When PdNiYb$_{2}$Sb$_{2}$ (P-4m2, no. 115) (on the lattice of Yb2PdPtSb2) is calculated with HSE, the net spin moment is 0.14 μ_B/atom.

When NbTiVS$_{6}$ (Cm, no. 8) (-1.5% uniaxial strain along [010]) is calculated with HSE06+D3(BJ), the net spin moment is 0.22 μ_B/atom.

When ErSeI (Pmmn, no. 59) (+1% biaxial strain in the (001) plane) is calculated with r2SCAN+D3(BJ) (remark: not the ground state), the net spin moment is 1.00 μ_B/atom.

We ran N12 on MnTl$_{2}$F$_{4}$ (I4/mmm, no. 139) and found that its net spin moment is 0.71 μ_B/atom.

We ran rMS-RPBEl on AlGaFe (Pmmm, no. 47) and found that its net spin moment is 0.21 μ_B/atom.

When Pd$_{9}$FeMn$_{2}$ (P-3m1, no. 164) is calculated with GGA-PBEsol, the net spin moment is 1.11 μ_B/atom.

When MoBr$_{4}$ (molybdenum tetrabromide) (C2/m, no. 12) (+0.8% uniaxial strain along [001]) is calculated with r2SCAN+rVV10, the net spin moment is 0.20 μ_B/atom.

When Au$_{2}$Pt$_{9}$Mn (P4/mmm, no. 123) (+0.75% biaxial strain in the (100) plane) is calculated with r2SCAN+SOC, the net spin moment is 0.40 μ_B/atom.

We ran LDA (VWN) on CuCoY$_{2}$ (P4/mmm, no. 123) (remark: not the ground state) and found that its net spin moment is 0.12 μ_B/atom.

When AgGdOSe (P4/nmm, no. 129) (on the lattice of LaAgOSe) is calculated with HLE17, the net spin moment is 1.75 μ_B/atom.

When CoCl$_{2}$ (cobalt dichloride) (P-3m1, no. 164) is calculated with HSE, the net spin moment is 1.00 μ_B/atom.

We ran r²SCAN on TiVO4 (I-4m2) (-1.5% biaxial strain in the (001) plane) and found that its net spin moment is 0.17 μ_B/atom.

We ran r²SCAN on Pt4CoNi (P4/nmm) (+3% shear strain between [110] and [001]) and found that its net spin moment is 0.73 μ_B/atom.

When CoNb$_{2}$ (P-3m1, no. 164) (on the lattice of Nb2Ru) is calculated with LDA (VWN), the net spin moment is 0.35 μ_B/atom.

When Fe2AsBr (R3m) is calculated with SCAN (remark: not the ground state), the net spin moment is 1.30 μ_B/atom.

We ran rSCAN on FeLa (Cmcm, no. 63) and found that its net spin moment is 0.80 μ_B/atom.

When NbCo7 (Fm-3m) is calculated with AM05, the net spin moment is 1.04 μ_B/atom.

When NiPt$_{4}$Fe$_{5}$ (P4/mmm, no. 123) (-0.75% uniaxial strain along [001]) is calculated with HSE12s, the net spin moment is 1.90 μ_B/atom.

We ran LDA on ZnMnSc$_{2}$ (Cmmm, no. 65) (spins 120° spiral) and found that its net spin moment is 0.00 μ_B/atom.

When Ni$_{4}$Pt$_{4}$RuFe (P4mm, no. 99) is calculated with r²SCAN, the net spin moment is 0.77 μ_B/atom.

We ran r²SCAN on Co$_{7}$Nb$_{2}$ (C2/m, no. 12) (-1.6% biaxial strain in the (100) plane) and found that its net spin moment is 0.98 μ_B/atom.

When Fe2CoSi (Fm-3m) is measured, the saturation moment per atom is 1.3 μB (polycrystal, 1.8 K, SQUID saturation magnetization). When Fe$_{2}$CoSi (Fm-3m, no. 225) is calculated with PBEsol+SOC, the net spin moment is 1.06 μ_B/atom.

We ran mTASK on AlNiTcTi (F-43m, no. 216) (on the lattice of TiTcPtAl) and found that its net spin moment is 0.00 μ_B/atom.

We ran GGA-PBEsol on CrVB$_{4}$ (Pmma, no. 51) and found that its net spin moment is 0.16 μ_B/atom.